DFT results

Formula & Space group & System & Method & Remark & Result & lab value \\
\hline
Pd5Ni intermetallic & P4/mmm, tetragonal & - & r2SCAN meta-GGA & - & bulk modulus B0 185 GPa & - \\
TaSi2C3 & P3m1 & -1% uniaxial strain along [0001] & DFT (PBEsol) & - & mean atomic volume 11 Å³ per atom & - \\
HfZrVN3 & P3m1 & on the lattice of HfZrTiN3 & DFT (PBEsol) & - & ρ0λ along c 10.02 10⁻¹⁶ Ω m² & - \\
ordered CaHgSi0.5Ge0.5 & P-6m2, hexagonal & - & HSE06 hybrid DFT & - & bulk modulus B0 51 GPa & - \\
ScSbO4 & Cmmm, orthorhombic & - & vdW-DF-cx & - & electron effective mass 0.33 m_0 & - \\
CdHg6S7 (cadmium mercury sulfide) & R3m, rhombohedral & - & PBEsol0 & - & calculated minimum vertical band gap 1.060 eV & - \\
Ba3Pd3Zn3AlSi2 & Cm, monoclinic & - & HSE06 hybrid DFT & - & near-Fermi-level density of states (DOS, window half-width ≈ 0.4 eV) 0.414 states/eV per atom & - \\
ordered In0.5Ga0.5Sb0.25As0.75 & Cm, monoclinic & - & r2SCAN meta-GGA & - & mean atomic volume 27 Å³ per atom & - \\
ordered CdS0.25Se0.5Te0.25 & P-4m2, tetragonal & at p = 6 GPa & B1WC & - & calculated energy gap 1.5 eV & - \\
Ga2C (gallium carbide) & P63/mmc, hexagonal & - & r2SCAN meta-GGA & - & formation energy from the elements 0.4 eV atom⁻¹ & - \\
gamma-TiAl & - & uniaxially strained by -3% along [001] & DFT (PBEsol) & - & mean atomic volume 16 Å³ per atom & - \\
In3Al4P4As3 & R3m, rhombohedral & at p = 1 GPa & HSE06 hybrid DFT & - & mean atomic volume 23 Å³ per atom & - \\
Nb3V2Zn intermetallic & Cmmm, orthorhombic & - & HSE06 hybrid DFT & doubtful: it relaxed to a cell whose proportions differ from the given one's by over 8% & formation energy from the elements 0.0 eV atom⁻¹ & - \\
LaScSe2 (lanthanum scandium selenide) & R-3m, rhombohedral & lattice parameters set to YScSe2 values & DFT (PBEsol) & - & near-Fermi-level density of states (DOS, window half-width ≈ 0.2 eV) 0.533 states/eV per atom; mean Fermi speed 6.087 10⁵ m/s; direction-averaged Drude plasma frequency 5.500 eV; Drude plasma frequency for light polarized in the basal plane 5.330 eV; free-carrier plasma energy in the c direction 5.826 eV; directionally averaged resistivity–mean free path product 11.72 10⁻¹⁶ Ω m² & - \\
In5NP3As & R3m & - & DFT (PBEsol) & - & elastic stiffness constant C44 26.16 GPa; VRH Poisson's ratio 0.317; empirical-model Hv 4.356 GPa; longitudinal wave velocity of the polycrystalline aggregate 4.519 km/s; isotropic aggregate VS 2.341 km/s; elastic-constant Debye temperature TD 271.0 K & - \\
Mo6AgNi & Pm-3 & - & HSE06 hybrid DFT & without LO-TO splitting & highest phonon wavenumber at q = 0 (without LO–TO splitting) 260 cm^-1 & - \\
Ba2GaTe4 (barium gallium telluride) & P21/m, monoclinic & - & DFT-LDA & - & calculated energy gap 0.0 eV & - \\
Ti2MoSi & P42/mmc & - & LAK & - & near-Fermi-level density of states (DOS, window half-width ≈ 0.2 eV) 1.194 states/eV per atom & - \\
La2YGe & P4/mmm & - & r2SCAN+SOC & - & mean atomic volume 28 Å³ per atom & - \\
Cd5ZnSe4Te2 & P3m1, trigonal & - & PET-OMat-S (machine-learned potential) & - & bulk modulus B0 41 GPa & - \\
Ca4Po3Te & Pm-3m, cubic & (001) biaxial strain, ε = +3.6% & r2SCAN+D3(BJ)-ATM & - & mean atomic volume 36 Å³ per atom & - \\
Fe3GaSi2 (iron gallium silicide) & P6/mmm, hexagonal & (0001) biaxial strain, ε = +0.8% & TM & - & net magnetization 0.0 μB/atom & - \\
AlPO4 & P21, monoclinic & (001) biaxial strain, ε = -1.2% & DFT-LDA & - & mean atomic volume 14 Å³ per atom & unstrained AlPO4 (P3121): volume = 12.89 Å³/atom (diffraction) \\
Gd2BiO2 (gadolinium bismuth oxide) & I4/mmm, tetragonal & uniaxially strained by +1% along [001] & BEEF-vdW & - & mean atomic volume 22 Å³ per atom & - \\
WSTe & R3m, rhombohedral & (0001) biaxial strain, ε = -0.5% & PET-MAD-S 1.6+D3(BJ) (machine-learned potential) & - & mean atomic volume 21 Å³ per atom & - \\
ordered Rb0.5Li2.5Bi & P3m1, trigonal & - & DFT (PBEsol) & - & formation energy from the elements -0.5 eV atom⁻¹ & - \\
HfTa2W3C6 & P4/mmm & on the lattice of HfTa2Nb3C6 & HISS & - & calculated energy gap 0.0 eV & - \\
2H-SiC & P63mc & - & DFT (PBEsol) & - & calculated energy gap 2.1 eV & band gap = 3.2 eV (2H) \\
Sc3CuZn3Si2 (scandium copper zinc silicide) & P-62m, hexagonal & - & r2SCAN meta-GGA & - & formation energy from the elements -0.6 eV atom⁻¹ & - \\
Mg2ZnSSe2 & P3m1 & - & DFT (PBEsol) & without LO-TO splitting & highest phonon wavenumber at q = 0 (without LO–TO splitting) 373 cm^-1 & - \\
Y4CNO2 & I4/mmm, tetragonal & - & MACE-MPA-0 (machine-learned potential) & - & formation energy from the elements -2.1 eV atom⁻¹ & - \\
SrLiZn intermetallic & P4/nmm, tetragonal & lattice parameters set to SrMgZn values & HSE06 hybrid DFT & - & softest optical mode frequency at q = 0 (negative if unstable) 61.02 cm^-1 & - \\